Calculated properties

Calculations on Ge3Sn (P3m1) with revTPSS yield a calculated electronic band gap of 0.0 eV.
With PBEsol, we obtain for SnPb$_{5}$ (I$\bar{4}$m2, tetragonal) (at p = 1 GPa) a calculated electronic band gap of 0.0 eV.
With r2SCAN, we obtain for PbTeO$_{3}$ (P2$_{1}$/m, monoclinic) a calculated electronic band gap of 2.6 eV.
Calculations on AlNbO$_{4}$ (P$\bar{4}$m2, tetragonal) (at p = 5 GPa) with PBE0@PBE yield a calculated electronic band gap of 5.0 eV.
With GFN1-xTB (tight binding), we obtain for B$_{6}$N$_{5}$P (R3, rhombohedral) ((0001)-plane biaxial strain: -1.2%) a calculated electronic band gap of 6.4 eV.
With WC, we obtain for ScNi2 (Fd-3m) a calculated electronic band gap of 0.0 eV.
With r2SCAN, we obtain for BaSrZr2O6 (Amm2) (+2.4% biaxial strain in the (001) plane) a calculated electronic band gap of 3.6 eV.
Calculations on GeC$_{2}$O$_{6}$ (C222, orthorhombic) with HSE06 yield a calculated electronic band gap of 6.1 eV.
With HSE06@PBE, we obtain for wurtzite CdSe (under uniaxial strain of +1% in the [0001] direction, other dimensions fixed) a calculated electronic band gap of 1.3 eV. In the lab, unstrained CdSe (P63mc) shows a band gap of 1.7 eV (300 K).
Calculations on Pb3CdS4 (Pmmm) (-1% biaxial strain in the (001) plane) with revPBE yield a calculated electronic band gap of 0.2 eV.
With HSE06@PBE, we obtain for wurtzite ZnSe (P6$_{3}$mc, hexagonal) ((0001) plane strained biaxially by +2%, remaining dimensions unchanged) a calculated electronic band gap of 2.3 eV. As measured, unstrained ZnSe (wurtzite, P63mc) has a band gap of 2.83 eV (300 K).
Calculations on a two-dimensional (2D) nanosheet of HfTiTe$_{4}$ with LDA yield a calculated electronic band gap of 0.0 eV.
With r2SCAN, we obtain for 8H-SiC (under uniaxial strain of +0.75% in the [11$\bar{2}$0] direction) a calculated electronic band gap of 2.1 eV. Experimentally, unstrained SiC (8H, P63mc) has a band gap of 2.86 eV (indirect, exciton gap).
With PBE0@PBE, we obtain for MgAl$_{4}$GeN$_{6}$ (Cm, monoclinic) a calculated electronic band gap of 5.3 eV.
Calculations on LaNi$_{2}$Si$_{2}$ (I4/mmm, tetragonal) with PBE yield a calculated electronic band gap of 0.0 eV.
With HSE06@PBE, we obtain for Al4TeSeS2 (P3m1, no. 156) (at 1.5 GPa) a calculated electronic band gap of 1.0 eV.
Calculations on LaYAl2O6 (R32) with PBE0+D3(BJ)-ATM yield a calculated electronic band gap of 6.9 eV.
Calculations on TaNbC (P3m1, trigonal) ((11$\bar{2}$0)-plane biaxial strain: +3%) with r2SCAN yield a calculated electronic band gap of 0.0 eV.
With PBEsol, we obtain for cubic BaZrO$_{3}$ ((110)-plane biaxial strain: +1.2%) a calculated electronic band gap of 2.9 eV. Experimentally, unstrained BaZrO3 (cubic perovskite, Pm-3m) has a band gap of 5.3 eV.
With PBE, we obtain for RuGe (P63/mmc) (started as NiAs type) a calculated electronic band gap of 0.0 eV. When RuGe (B20 cubic, P213) is measured, the band gap is 0.15 eV (ceramic, electrical resistivity).
Calculations on wurtzite InAs (P63mc) (+1% biaxial strain in the (0001) plane) with HSE06 yield a calculated electronic band gap of 0.2 eV. Measurements on InAs (wurtzite, P63mc) find a band gap of 0.44 eV (nanostructure, 300 K, polarized photocurrent spectroscopy).
With PBE, we obtain for LaBi$_{2}$RuO$_{6}$ (R3, rhombohedral) a calculated electronic band gap of 0.0 eV.
With r2SCAN+D3(BJ), we obtain for MgO (F$\bar{4}$3m, cubic) a calculated electronic band gap of 4.4 eV. In experiments on MgO (phase not stated), the band gap is 7.8 eV (bulk value, approximate).
With HSE06@PBE, we obtain for Os4GeSi3 (R3) (+3% biaxial strain in the (11-20) plane) (remark: doubtful: the step to a band edge, which was taken from another method's bands, may not hold here) a calculated electronic band gap of 0.7 eV.